DFT results

crystal  space group  case  theory  remark  result  measured
VTi3S8  No. 10  -  PBE+D3(BJ)  -  ΔE_f -1.30 eV/atom  -
ZnCdMgTe3  No. 156  +0.5% biaxial strain parallel to (0001)  DFT-PBEsol  -  m_e* 0.09 mₑ  -
Hf2CN  P4/mmm  -  DFT-PBE  doubtful  ΔE_f -1.45 eV/atom  -
La2YAlO6  Fm-3m  -  DFT-PBEsol  -  m_e* 0.63 mₑ  -
NiPt3GeSi3  No. 6  -  MACE-MPA-0 (machine-learned potential)  without LO-TO splitting  highest phonon wavenumber at q = 0 (without LO–TO splitting) 348 cm^-1  -
Fe2PF  No. 166  -  DFT-PBEsol  doubtful: the cell's symmetry or starting geometry may have kept it from a lower structure  net magnetic moment μ 0.65 Bohr magnetons per atom  -
NiPt3Si4  No. 36  -  DFT-PBEsol  -  ΔE_f -0.70 eV/atom  -
HfZrO4  P-4m2  +2.4% biaxial strain in the (001) plane  DFT-PBEsol  doubtful  lowest q = 0 optical phonon frequency ν_opt (minus sign if imaginary) -35.38 cm^-1  -
C15 Ni2Sc  -  -  SevenNet-l3i5 (machine-learned potential)  -  ΔE_f -0.55 eV/atom  formation enthalpy -129 kJ/mol, or -0.446 eV per atom (give or take 0.024, by direct synthesis calorimetry)
HfTi4CN4  Imm2  -  DFT (LDA)  doubtful: it includes the strain energy of another functional's geometry  ΔE_f -1.94 eV/atom  -
B2 RuTi  No. 221  +1.6% biaxial strain parallel to (110)  DFT-r2SCAN  -  lowest q = 0 optical phonon frequency ν_opt (minus sign if imaginary) 211.1 cm^-1  -
Zn2GeSiN4  No. 4  +1% biaxial strain parallel to (001)  DFT (LDA)  -  average volume per atom 10.7 Å³/atom  -